Calculated properties

formula; symmetry; case; functional; remark; result; lab value
ThCr2Si2-type Rh₂BaAs₂; I4/mmm; Pt at the Rh position (PtRh), 25% Pt-doped; GGA-PBEsol; -; density of states within about 0.4 eV of the Fermi energy 0.701 states/eV per atom; -
Al₄ThC₄; I4/m; neutral Th-on-Al antisite (ThAl), cell size N_atoms = 27; r2SCAN+SOC; -; density of states within about 0.4 eV of the Fermi energy 0.102 states/eV per atom; -
WRu3O8; P2/m; -; rSCAN; -; density of states within about 0.4 eV of the Fermi energy 0.563 states/eV per atom; -
MoN; P6₃/mmc; neutral N self-interstitial (Nᵢ), cell size N_atoms = 32; LDA; -; density of states within about 0.4 eV of the Fermi energy 0.365 states/eV per atom; -
CrB4; Immm; -; GGA-PBE; -; density of states within about 0.4 eV of the Fermi energy 0.132 states/eV per atom; -
HfWSe₂Te₂; P6̄m2; Sb at the Te position (SbTe), sublattice concentration 1/8; rev-vdW-DF2; doubtful: the cells may differ in a second way, such as a distortion that only some of them made, so their differences needn't come from the stated change; density of states within about 0.4 eV of the Fermi energy 0.452 states/eV per atom; -
Sn2TeS2Se; Cm; -; PW91; -; density of states within about 0.4 eV of the Fermi energy 0.174 states/eV per atom; -
GaInNAs; P3m1; neutral interstitial Cu atom (Cuᵢ), cell size N_atoms = 36; GGA-PBEsol; -; density of states within about 0.4 eV of the Fermi energy 0.099 states/eV per atom; -
Mo₂WTaSi₈; Pmmm; neutral interstitial O atom (Oᵢ), cell size N_atoms = 24; GGA-PBEsol; -; density of states within about 0.4 eV of the Fermi energy 0.203 states/eV per atom; -
SnAu₅; R32; neutral Au vacancy defect (VAu) (next to 9 Au and 3 Sn), cell size N_atoms = 24; GGA-PBE; doubtful; density of states within about 0.4 eV of the Fermi energy 0.304 states/eV per atom; -
NbTa₅C₆; Pmmm; Mo at the Ta position (MoTa) (site 3 of 3), 20% Mo-doped; r²SCAN; -; density of states within about 0.4 eV of the Fermi energy 0.372 states/eV per atom; -
Co; Fm-3m; -; GGA-PBEsol; -; "density of states within about 0.4 eV of the Fermi energy 1.064 states/eV per atom; spin polarization near the Fermi level -69.08 %; largest atomic spin magnetic moment 1.731 μB"; Co (cubic close-packed (fcc), nanocrystalline, Fm-3m): ordered moment 1.8 μB (film, 21.6 nm, for Co, 300 K, SQUID magnetometry)
W₂Nb₃C₂N₃; P3m1; -; GGA-PBE; -; density of states within about 0.4 eV of the Fermi energy 0.167 states/eV per atom; -
Ti₃WO₈; Cmmm; vanadium at the Ti position (site 1 of 2), sublattice concentration 1/6; LDA; -; "density of states within about 0.4 eV of the Fermi energy 0.472 states/eV per atom; spin polarization near the Fermi level 21.11 %; net spin magnetization integrated over the cell 2.799 μB; largest atomic spin magnetic moment 1.629 μB"; -
Co₆TaTi; P4/mmm; -; PW91; -; density of states within about 0.4 eV of the Fermi energy 1.147 states/eV per atom; -
GeSi₃C₃Sn; R3m; -; GGA-PBE; -; density of states within about 0.4 eV of the Fermi energy 0.134 states/eV per atom; -